DFT results

| Formula | Space group | Case | Theory | Remark | ω_max(Γ) [cm-1] | expt. |
|---|---|---|---|---|---|---|
| Hf2TiSiO8 | I-4m2 | - | GGA-PBEsol | without LO-TO splitting | 962 | - |
| CuPt-ordered GaAs0.5Sb0.5 | - | on the lattice of Al2AsSb | GGA-PBEsol | without LO-TO splitting | 244 | - |
| TiLi2Al | Fm-3m | - | RPBE | without LO-TO splitting | 466 | - |
| WZ indium arsenide | - | - | GGA-PBEsol | without LO-TO splitting | 213 | InAs (P63mc): highest zone-centre phonon = 217.2 cm⁻¹ (nanostructure, 78 K, Raman scattering) |
| ordered Al1.5Ga0.5O3 | #8 | -1.5% biaxial strain in the (010) plane | PET-MAD-S 1.6 (machine-learned potential) | without LO-TO splitting | 843 | - |
| ordered AlP0.5Sb0.5 | #156 | -0.5% uniaxial strain along [11-20] | r²SCAN | without LO-TO splitting | 416 | - |
| La1 Lu1 S3 | #11 | - | MACE-MPA-0+D3(BJ) (machine-learned potential) | without LO-TO splitting | 336 | - |
| Ir1 Mn1 Ti2 | #123 | - | SevenNet-l3i5 (machine-learned potential) | without LO-TO splitting | 289 | - |
| Al3 N8 Sc2 Y3 | #8 | - | PET-OMAD-S (machine-learned potential) | without LO-TO splitting | 688 | - |
| Co6 Ge5 Ni1 Zr1 | #187 | - | PET-OMat-S (machine-learned potential) | without LO-TO splitting | 351 | - |
| Sc4GaN5 | Immm | - | GGA-PBEsol | without LO-TO splitting | 658 | - |
| hafnium diselenide (HfSe2) | - | two-dimensional structure, +2.4% uniaxial strain in its plane, at right angles to a shortest lattice vector | MACE-MPA-0 (machine-learned potential) | without LO-TO splitting | 204 | - |
| lithium bismuthate (LiBiO3) | #14 | - | PET-MAD-S 1.6 (machine-learned potential) | without LO-TO splitting | 708 | - |
| B1 Ga1 N2 | #160 | at 10 GPa | GGA-PBEsol | without LO-TO splitting | 1106 | - |
| Pt2 Si2 Th1 | #129 | -1% biaxial strain in the (001) plane | CHGNet 0.3.0 (machine-learned potential) | without LO-TO splitting | 279 | - |
| Fe1 Mn1 Ni6 | #225 | - | PET-OMat-S (machine-learned potential) | without LO-TO splitting | 298 | - |